Simulation summary

| formula | symmetry | system | theory | remark | result | lab value |
|---|---|---|---|---|---|---|
| trigonal GaInN3Sc | P3m1 | +0.75% uniaxial strain along [0001] | MACE-MPA-0 (machine-learned potential) | - | strain energy E_s 0.633 meV per atom; σ (uniaxial, tension positive) 2.397 GPa | - |
| In3GaTe2SeS | Cm | - | r2SCAN+D3(BJ) | - | effective mass of electrons 0.17 m_e | - |
| rhombohedral H2PtSr | R-3m | - | DFT (r2SCAN) | - | E_form -0.68 eV per atom | - |
| cubic AlIn3P4 | P-43m | -3% uniaxial strain along [111] | PET-MAD-S 1.6 (machine-learned potential) | - | volume per atom 23.9 Å^3/atom | - |
| tetragonal Ag3HfTi2 | P4/mmm | - | DFT (LDA) | - | DOS within ~0.2 eV of E_F 1.223 states/eV per atom | - |
| LiFeTi2O6 | R3 | - | MACE-MPA-0 (machine-learned potential) | not the ground state; without LO-TO splitting | top zone-centre optical mode 700 cm^-1 | - |
| ScCoIr2B2 | Cccm | -1% biaxial strain in the (010) plane | hybrid DFT (HSE06) | - | calculated energy gap 0.00 eV | - |
| monoclinic Ge3SeTe2 | C2/c | - | DFT (r2SCAN) | doubtful: the gap is so narrow that the bands may be inverted | hole eff. mass (directional harmonic avg.) 0.020 m_e | - |
| YLuZnIn | I4/mmm | - | DFT (r2SCAN) | - | density 7.826 g/cm^3; mean nearest-neighbour distance 3.079 Å; lattice parameter a 5.080 Å; unit-cell parameter c 14.60 Å; mean bond length at the Y site for 14-fold coordination 3.343 Å; mean bond length at the Lu site for 14-fold coordination 3.330 Å | - |
| trigonal AlAs4Ga2In | P3m1 | - | PET-MAD-S 1.6 (machine-learned potential) | - | E_form -0.44 eV per atom | - |
| In2GaAl2N5 | I-4m2 | - | DFT (r2SCAN) | - | calculated minimum direct band gap 1.419 eV | - |
| rhombohedral BiCsF6KRb | R3 | - | rMS-RPBEl | - | E_form -2.51 eV per atom | - |
| HfSe2Br2 | C2/m | - | MACE-MPA-0+D3(BJ) (machine-learned potential) | - | Hill shear modulus 18.73 GPa; Young's modulus (Voigt–Reuss–Hill average) 45.62 GPa; highest Gamma-point phonon wavenumber of the calculated cell 281.2 cm^-1; Poisson's ratio ν_H in the Hill approximation 0.218 | - |
| cubic BaFeO6SrTa | F-43m | - | LAK | not the ground state | maximum local spin moment 4.177 μ_B | - |
| trigonal GaGeO3 | P-31m | -3.6% uniaxial strain along [11-20] | hybrid DFT (HSE06) | - | calculated minimum direct band gap 4.243 eV | - |
| trigonal CuS2Y | P3m1 | - | DFT (r2SCAN) | - | volume per atom 20.2 Å^3/atom | CuS2Y (Pnma): volume = 21.06 Å³/atom (diffraction) |
| AlNb4 | I4/m | - | DFT (r2SCAN) | - | volume per atom 17.8 Å^3/atom | - |
| Ba3Zn2P4 | C2/m | - | DFT-PBEsol | without LO-TO splitting | top zone-centre optical mode 416 cm^-1 | - |
| monoclinic HfNbO7Si2 | C2 | on the lattice of HfVSi2O7 | AM05 | - | DOS within ~0.4 eV of E_F 0.414 states/eV per atom | - |
| hexagonal Pt2RhZn3Zr3 | P-62m | - | PET-OMAD-S (machine-learned potential) | - | Hill shear modulus 57.26 GPa; Young's modulus (Voigt–Reuss–Hill average) 152.4 GPa; stiffness matrix element C11 236.1 GPa; stiffness matrix element C12 128.8 GPa; stiffness matrix element C13 120.6 GPa; stiffness matrix element C33 167.9 GPa | - |
| rhombohedral STeW | R3m | +2% biaxial strain in the (0001) plane | HISS | - | calculated minimum direct band gap 1.803 eV | - |
| trigonal BiF6NiRb | P3 | - | hybrid DFT (HSE06) | - | frequency of the lowest Γ-point optical mode (negative values denote imaginary frequencies) 73.13 cm^-1 | - |
| tetragonal Al2RhRu3Ti2 | I-4m2 | - | AM05 | - | calculated energy gap 0.00 eV | - |
| rhombohedral MoRu3Si4 | R3 | - | BEEF-vdW | - | DOS within ~0.2 eV of E_F 0.648 states/eV per atom | - |